crystal & space group & case & functional & calculated band gap [eV] & measured \\
\hline
BiGa$_3$Tl$_3$Li & P4mm & - & WC & 0.00 & - \\
Ba2BiTaO6 & R-3 & +2% biaxial strain in the (0001) plane & PBE0@PBE & 4.37 & Ba2BiTaO6 (R-3): band gap 3.2 eV (film, 40 nm, optical absorption) \\
TaBiPb$_2$S$_6$ & C2/m & - & PBE0 & 1.73 & - \\
Al$_4$P$_3$As & Cm & under biaxial strain of +1.2% in the (001) plane & PBE0@PBE & 2.74 & - \\
MnCl$_2$ & - & 2D sheet & LDA+U & 3.50 & - \\
AlScYLaO$_6$ & R3 & under biaxial strain of +1.6% in the (10$\bar{1}$0) plane & r²SCAN & 5.08 & - \\
Ga$_2$In$_2$Sb$_3$P & R3m & under biaxial strain of +2% in the (0001) plane & PBEsol+D3(BJ) & 0.00 & - \\
MgB$_2$Cl$_8$ & P$\bar{3}$m1 & - & PBEsol+D3(BJ) & 3.46 & - \\